First-principles data

antiperovskite Lu3InN in Pm-3m | r²SCAN | volume: 20 A^3/atom [lab value: volume = 20.39 Å³/atom (diffraction)]
Sn$_2$GeBr$_6$ in C2/m | r2SCAN+rVV10 | lowest optical phonon frequency ω$_{opt}$(Γ): -66 1/cm | highest Γ-point phonon frequency including LO–TO splitting: 182 1/cm
CaRhH in P4/mmm | r²SCAN | total magnetic moment per atom: 0.0 μB/atom
Mg$_4$Pt$_5$ZnGe$_5$ in I$\bar{4}$, wavelength: 633, thickness: 10 | PBEsol, from the optical spectrum | ħω_p (Drude): 6.07 eV
BiGa$_2$Te$_2$ in P$\bar{3}$m1 | r2SCAN+D4 | calculated VBM–CBM gap: 0.0 eV
RbBiB2O6 in Ama2 | r²SCAN | ε$_s$: 10
LiRuGa$_2$ in Fm$\bar{3}$m | PBEsol | D$_{calc}$: 7.69 g/cm3 | electronic density of states at the Fermi level N(E$_F$): 0.40 per eV per atom
AgCu2NbSe4 in P-42m | r²SCAN | electron effective mass: 1.18 m0
Tl$_2$BeF$_4$ in P3 | HSE06 | calculated E$_g$^dir: 5.40 eV
BaGe in Cmcm | r²SCAN | solar absorptance α$_s$ (flat surface): 60 % | Q$_{LSP}$ (−ε′/ε″) at 633 nm: 0.00 | reflectance at 633 nm: 40 % | daylight transmittance at a film thickness of 10 nm: 33 % | polarization-dependent reflectance difference (633 nm): 9 points | mean interband contribution to Im ε between 800 and 2500 nm: 11.4
Li$_2$CuSi in F$\bar{4}$3m | r²SCAN | D$_{calc}$: 3.58 g/cm3 | formation energy with respect to competing phases: -15 meV per atom | E$_{coh}$ per atom: 3.21 eV atom⁻¹ | electronic density of states at the Fermi level N(E$_F$): 0.25 per eV per atom
Sb2S2BrCl in Pmn21 | a calculation of effective masses (r2SCAN on HSE06+D3's structure, without spin-orbit coupling) | hole effective mass in the lightest direction: 0.52 m0 | m$_h$* along the heaviest direction: 1.17 m0 | energy separation to the next band at the valence band maximum: 0.56 eV | minimum CB to CB+1 separation ΔE$_{min}$ around the CBM: 0.00 eV | smallest separation ΔE$_{min}$ to the next band for near-edge hole states: 0.34 eV
CsLi4Cl5 in Pmc21 | r²SCAN | maximum electromechanical coupling coefficient k_t²: 12.2 % | maximum longitudinal piezoelectric strain coefficient: 31.1 pC/N | maximum longitudinal piezoelectric stress coefficient: 0.48 C m⁻² | maximum effective transverse piezoelectric coefficient e$_{31}$,f: 0.51 C m⁻² | maximum longitudinal piezoelectric voltage coefficient: 408.1 mV m/N | max. harvester FoM e$_{31}$,f²/ε: 4.1 GPa
ThOs$_2$SiC in Cmcm | r²SCAN | E$_{form}$: -0.6 eV atom⁻¹
KHF$_2$ in Pnnm | HSE06 | E$_{form}$: -2.4 eV atom⁻¹ [lab value: KHF2 (α, I4/mcm): formation enthalpy = -221.72 kcal/mol (298 K)]
Sc(CN$_2$)F in Amm2 | HSE06 | ε$_s$: 14